| Formula | Space group | Case | Theory | Remark | Result | experiment |
|---|---|---|---|---|---|---|
| O6 Ru1 Sr2 Ti1 | P4/mmm | under biaxial strain of -3% in the (001) plane | PBE | - | density of states within about 0.2 eV of the Fermi energy 0.454 states/eV per atom; energy relative to the unstrained structure 25.98 meV atom⁻¹; average of the two in-plane principal stresses (tension taken as positive) -11.38 GPa | - |
| RuCuAl4 | I422 | +0.5% uniaxial strain along [110] | PW91 | - | density of states within about 0.2 eV of the Fermi energy 0.512 states/eV per atom | - |
| delta′-NbN | - | - | PBEsol | - | density of states within about 0.2 eV of the Fermi energy 0.202 states/eV per atom; average electron speed at the Fermi level 4.745 10⁵ m/s; relative energy (rocksalt phase = 0) -154.7 meV atom⁻¹ | - |
| hexagonal WC | P-6m2 | - | LDA | - | density of states within about 0.2 eV of the Fermi energy 0.151 states/eV per atom; average electron speed at the Fermi level 5.181 10⁵ m/s | - |
| Co1 Fe2 Ni1 | R-3m | - | LDA | - | density of states within about 0.2 eV of the Fermi energy 1.405 states/eV per atom; average electron speed at the Fermi level 2.296 10⁵ m/s; spin polarisation near the Fermi level -30.01 %; largest local spin magnetic moment μ_spin 2.234 μ_B | - |
| Al3 Rh1 | Pm-3m | ε_[111] = -2%, uniaxial | PBEsol | - | density of states within about 0.2 eV of the Fermi energy 0.313 states/eV per atom; average electron speed at the Fermi level 6.252 10⁵ m/s; energy relative to the unstrained structure 3.173 meV atom⁻¹; σ_uniaxial (tensile > 0) -3.738 GPa | - |
| Hf2Au | I4/mmm | -2.25% uniaxial strain along [100] | PBEsol | - | density of states within about 0.2 eV of the Fermi energy 0.356 states/eV per atom; average electron speed at the Fermi level 5.153 10⁵ m/s; energy relative to the unstrained structure 4.479 meV atom⁻¹; σ_uniaxial (tensile > 0) -3.399 GPa | - |
| As7 Sb1 | Pm | (100)-plane biaxial strain: +1.5%, cell clamped out of plane | PBE+D3(BJ) | - | density of states within about 0.2 eV of the Fermi energy 0.098 states/eV per atom; energy relative to the unstrained structure 3.684 meV atom⁻¹; average of the two in-plane principal stresses (tension taken as positive) 1.698 GPa | - |
| Cu3AuBr4 | I4/mmm | - | PBE | doubtful | density of states within about 0.2 eV of the Fermi energy 0.214 states/eV per atom | - |
| Nb1 O6 Zr2 | Immm | under biaxial strain of -0.8% in the (001) plane | LAK | - | density of states within about 0.2 eV of the Fermi energy 0.682 states/eV per atom; energy relative to the unstrained structure 1.973 meV atom⁻¹; average of the two in-plane principal stresses (tension taken as positive) -3.242 GPa | - |
| L12 Au3Ni | - | pressure: 4 GPa | PBEsol | doubtful | density of states within about 0.2 eV of the Fermi energy 0.587 states/eV per atom | - |
| AlB3P4 | Imm2 | at 2 GPa | GFN1-xTB (tight binding) | - | density of states within about 0.2 eV of the Fermi energy 0.152 states/eV per atom | - |
| TiPtNi2Si4 | Pm | on the lattice of ZrPtNi2Si4 | r2SCAN | - | density of states within about 0.2 eV of the Fermi energy 0.444 states/eV per atom | - |
| O3 Ti1 V1 | R3c | - | LDA | not the ground state | density of states within about 0.2 eV of the Fermi energy 0.555 states/eV per atom; spin polarisation near the Fermi level 54.30 %; largest local spin magnetic moment μ_spin 1.032 μ_B | - |
| W2P | I41/amd | - | PBE | - | density of states within about 0.2 eV of the Fermi energy 1.265 states/eV per atom | - |
| B11 TiCu | - | - | PBEsol | - | density of states within about 0.2 eV of the Fermi energy 0.602 states/eV per atom; average electron speed at the Fermi level 3.928 10⁵ m/s; m.p. 1219 K | melting point = 1257 K (thermal analysis) |